Computed values

When Sc2InGaO6 (space group P-3m1) (-2% uniaxial strain along [0001]) is calculated with GGA-PBEsol, the lowest optical phonon frequency at Γ (imaginary shown as negative) is 70.09 cm⁻¹.

We ran rVV10 on I1 P1 Zn1 (space group Cmcm) and found that its density of electronic states g(E) within roughly 0.2 eV on either side of the Fermi level is 0.189 states/eV per atom, its G$_{H}$ is 14.73 GPa, its Young's modulus (Voigt–Reuss–Hill average) is 37.99 GPa and its Hill-averaged Poisson ratio is 0.289.

We ran GGA-PBEsol on Ag1 Zr5 (space group P4/mmm) and found that its volume per atom is 21 Å^3/atom.

We ran HSE06+D3(BJ) on cinnabar-type HgSe (space group P3$_{2}$21) (+1.5% biaxial strain in the (11-20) plane) and found that its volume per atom is 25 Å^3/atom. Experimentally, unstrained HgSe (F-43m) has a volume of 27.98 Å³/atom (diffraction).

When Sc2O2Se (space group P-3m1) is calculated with WC, the hole eff. mass (directional harmonic avg.) is 0.441 m_e.

When K2 S1 (space group P4$_{2}$/mnm) is calculated with MACE-MPA-0+D3(BJ) (machine-learned potential), the E$_{form}$ is -1.0 eV atom⁻¹. As measured, K2 S1 (Fm-3m) has a formation enthalpy of -1.315 eV/atom (298 K).

We ran v2-sregTM on S4 Se2 Ti2 Zr1 (space group P3m1) (-1% biaxial strain in the (0001) plane) and found that its calculated band gap is 0.0 eV.

We ran r²SCAN on Al4SnO8 (space group C2/m) and found that its CBM effective mass is 0.43 m_e.

We ran r²SCAN+D3(BJ) on O4 Sc2 Zn1 (space group R3m) and found that its lowest optical phonon frequency at Γ (imaginary shown as negative) is 96.60 cm⁻¹, its mean electronic dielectric constant ε$_{∞}$ is 4.145, its zero-frequency electronic refractive index (directional average) is 2.036 and its birefringence Δn (n$_{e}$ − n$_{o}$) is -0.050.

We ran r²SCAN on Hf1 Pt1 S1 Se3 (space group Pm) and found that its hole eff. mass (directional harmonic avg.) is 0.554 m_e.

When Ni5 Sn1 (space group Cmmm) is calculated with MACE-MPA-0 (machine-learned potential), the G$_{H}$ is 72.76 GPa, the Young's modulus (Voigt–Reuss–Hill average) is 191.3 GPa, the Hill-averaged Poisson ratio is 0.315, the longitudinal sound velocity v$_{l}$ (polycrystalline) is 5.378 km s⁻¹, the polycrystalline transverse sound velocity is 2.796 km s⁻¹ and the Debye temperature from elastic constants is 404.0 K.

When Co2 Pd1 Sn4 (space group R$\bar{3}$m) is calculated with GGA-PBEsol, the incompressibility is 121 GPa.